{"formula": "TlCdSbCl6", "sg": "P312", "xc": "MGGAC", "electron effective mass [electron masses]": 1.24}
{"formula": "Mg2GaPN4", "sg": "Pmn21", "case": "+1.6% biaxial strain in the (001) plane", "xc": "r²SCAN", "lowest optical phonon at the zone centre (negative if imaginary) [cm⁻¹]": 154.6, "mean electronic relative permittivity": 4.415, "long-wavelength refractive index (mean over directions)": 2.101}
{"formula": "ordered Ga₂Si₀.₅Ge₀.₅Te", "sg": "I4̄, no. 82", "xc": "HSE", "calculated band gap [eV]": 1.3}
{"formula": "ordered Cd₀.₂₅Zn₀.₇₅Se", "sg": "P4̄3m, no. 215", "xc": "GGA-PBEsol", "calculated band gap [eV]": 1.0, "measured": "Cd0.25Zn0.75Se (alloy, F-43m): band gap = 2.46 eV (film, 15 K, photoluminescence)"}